{"compound": "hexagonal CrWN₂", "space_group": "#187", "method": "r²SCAN+rVV10", "density of states within about 0.2 eV of the Fermi energy [states/eV per atom]": 0.634, "average vF [10⁵ m/s]": 2.280, "spin polarization near EF [%]": 82.76, "largest on-site spin moment [μB]": 1.690}
{"compound": "SnSi5C6", "space_group": "P3m1", "method": "PBE0", "calculated smallest valence-to-conduction band gap at the same k-point [eV]": 4.100}
{"compound": "cubic Sr₂MnReO₆", "space_group": "#225", "method": "SCAN", "remark": "doubtful", "calculated energy band gap [eV]": 0.00}
{"compound": "orthorhombic MoCr₂Si₆", "space_group": "#21", "system": "-2.4% biaxial strain parallel to (001), zero out-of-plane strain", "method": "PET-OMAD-S+D3(BJ) (machine-learned potential)", "strain energy Es [meV per atom]": 23.98, "avg. in-plane stress (+ = tension) [GPa]": -14.55}
{"compound": "4H-ZnS", "system": "+1.6% equibiaxial strain in (0001)", "method": "Stillinger-Weber (force field)", "lowest ω_opt(Γ) (< 0 if imaginary) [cm^-1]": 58.56}
{"compound": "tetragonal TiAgSi₂", "space_group": "#129", "method": "PET-OMAD-S (machine-learned potential)", "modulus of rigidity (Hill average) [GPa]": 64.03, "VRH Young's modulus [GPa]": 164.7, "elastic constant C11 [GPa]": 200.0, "elastic constant C12 [GPa]": 143.3, "elastic constant C13 [GPa]": 77.97, "elastic constant C33 [GPa]": 177.9}
{"compound": "monoclinic GaB₅N₃Sb₃", "space_group": "#5", "system": "under an applied pressure of 6 GPa", "method": "PBE+D3(BJ)", "distance from boron to the furthest atom in its first coordination sphere [angstrom]": 1.565, "relative change in volume ΔV/V0 [%]": -18.00}
{"compound": "monoclinic Li₄Mg₈Gd", "space_group": "#12", "method": "PBE+U", "magnetic moment [μ_B/atom]": 0.00}
{"compound": "monoclinic ZrTiGe₂Si₂", "space_group": "#3", "system": "-1% equibiaxial strain in (001)", "method": "r2SCAN", "density of states within about 0.4 eV of the Fermi energy [states/eV per atom]": 0.340, "strain energy Es [meV per atom]": 3.052, "avg. in-plane stress (+ = tension) [GPa]": -2.839}
{"compound": "MgZn5O6", "space_group": "P3m1", "system": "+1.6% biaxial strain in the (10-10) plane", "method": "MACE-MPA-0+D3(BJ) (machine-learned potential)", "strain energy Es [meV per atom]": 3.463, "avg. in-plane stress (+ = tension) [GPa]": 2.861}
{"compound": "monoclinic In₂GaAlSb₄", "space_group": "#6", "system": "-1.6% equibiaxial strain in (100)", "method": "PBEsol", "lattice constant a [angstrom]": 6.409, "b-axis length [angstrom]": 4.405, "c-axis lattice parameter [angstrom]": 8.820, "density ρ [g/cc]": 5.424, "mean nearest-neighbour distance [angstrom]": 2.681, "shortest Sb–X distance (X in the first shell) [angstrom]": 2.631}
{"compound": "hexagonal W₃AlC₂", "space_group": "#194", "system": "applied [112̄0]–[0001] shear of +3.38%", "method": "PBEsol", "mean nearest-neighbour distance [angstrom]": 2.213, "shortest C–X distance (X in the first shell) [angstrom]": 2.093, "distance from carbon to the furthest atom in its first coordination sphere [angstrom]": 2.185}
{"compound": "Hf4TiS2Se8", "space_group": "P3m1", "method": "PBE+D3(BJ)", "density of states within about 0.4 eV of the Fermi energy [states/eV per atom]": 0.162}
{"compound": "hexagonal MnNiP", "space_group": "#189", "method": "LDA", "magnetic moment [μ_B/atom]": 0.74}
{"compound": "CdGe2CuO4", "space_group": "Pmm2", "system": "at 6 GPa", "method": "LDA", "cell volume per atom [Å³ per atom]": 11.3}
{"compound": "tetragonal KBiNb₂O₆", "space_group": "#121", "method": "PBEsol", "density of states within about 0.2 eV of the Fermi energy [states/eV per atom]": 0.326}
{"compound": "trigonal WTeMoO₉", "space_group": "#164", "system": "P3̄m1 ordered phase, 100% dissimilar pairs", "method": "HSE06", "calculated energy band gap [eV]": 2.54}
{"compound": "trigonal ZnSiN₂", "space_group": "#156", "system": "+2.4% equibiaxial strain in (0001)", "method": "PBE0@PBE", "calculated smallest valence-to-conduction band gap at the same k-point [eV]": 2.685}
{"compound": "rhombohedral CdZnAsI", "space_group": "#160", "method": "LDA", "lowest ω_opt(Γ) (< 0 if imaginary) [cm^-1]": 31.80}
{"compound": "monoclinic ZrSn₂PtTe₈", "space_group": "#12", "method": "PBEsol", "density of states within about 0.4 eV of the Fermi energy [states/eV per atom]": 0.492}
{"compound": "rhombohedral K₄CrPtF₁₂", "space_group": "#166", "system": "+1.5% biaxial strain parallel to (0001), zero out-of-plane strain", "method": "PBE", "largest on-site spin moment [μB]": 1.606, "strain energy Es [meV per atom]": 0.852, "avg. in-plane stress (+ = tension) [GPa]": 0.512}
{"compound": "rhombohedral NiBr₂", "space_group": "#166", "method": "rev-vdW-DF2", "density ρ [g/cc]": 5.297, "mean nearest-neighbour distance [angstrom]": 2.531, "lattice constant a [angstrom]": 3.645, "c-axis lattice parameter [angstrom]": 17.86, "⟨d⟩ from the Br site to its 3 NNs [angstrom]": 2.531, "measured": "density 5.098 g/cm³ (300 K), a = 3.7, c = 18.28 Å (X-ray diffraction)"}
{"compound": "monoclinic Pb₄SnTe₅", "space_group": "#12", "system": "+0.5% equibiaxial strain in (100)", "method": "PBEsol", "cell volume per atom [Å³ per atom]": 33.1}
{"compound": "hexagonal Ge₃Sn₃N₈", "space_group": "#174", "system": "under an applied pressure of 10 GPa", "method": "PBE", "lattice constant a [angstrom]": 8.222, "c-axis lattice parameter [angstrom]": 3.202, "density ρ [g/cc]": 6.077, "mean nearest-neighbour distance [angstrom]": 1.891, "⟨d⟩ from the Sn site to its 4 NNs [angstrom]": 2.031}
{"compound": "CdZnSeTe", "space_group": "P3m1", "system": "+2.4% uniaxial strain along [11-20]", "method": "r2SCAN", "calculated energy band gap [eV]": 0.30}
{"compound": "Ba2OI2", "space_group": "Cmmm", "method": "PBE", "lattice constant a [angstrom]": 6.189, "b-axis length [angstrom]": 14.99, "c-axis lattice parameter [angstrom]": 3.891, "density ρ [g/cc]": 5.007, "mean nearest-neighbour distance [angstrom]": 3.064, "shortest Ba–X distance (X in the first shell) [angstrom]": 2.625}
{"compound": "tetragonal Al₂Cu", "space_group": "#123", "method": "PBEsol", "cell volume per atom [Å³ per atom]": 15.9, "measured": "Al2Cu (I4/mcm): volume 14.96 Å³/atom (diffraction)"}
{"compound": "orthorhombic In₂GaPSb₂", "space_group": "#44", "method": "PBE", "compression modulus [GPa]": 44}
{"compound": "cubic In₄CN₃", "space_group": "#221", "method": "PBEsol", "density of states within about 0.2 eV of the Fermi energy [states/eV per atom]": 0.328, "modulus of rigidity (Hill average) [GPa]": 93.24, "VRH Young's modulus [GPa]": 236.0, "elastic constant C11 [GPa]": 277.3, "elastic constant C12 [GPa]": 113.2, "elastic constant C44 [GPa]": 101.6}
{"compound": "cubic BaB₆", "space_group": "#221", "method": "PBEsol", "lowest ω_opt(Γ) (< 0 if imaginary) [cm^-1]": 187.6}
{"compound": "YSc2GaN4", "space_group": "I4/mmm", "system": "-3% biaxial strain in the (100) plane, other dimensions held", "method": "LDA", "calculated smallest valence-to-conduction band gap at the same k-point [eV]": 0.219}
{"compound": "zinc-blende AlP", "space_group": "#216", "method": "PW91", "directional harmonic mean hole mass ⟨1/mh*⟩⁻¹ [m_0]": 0.339}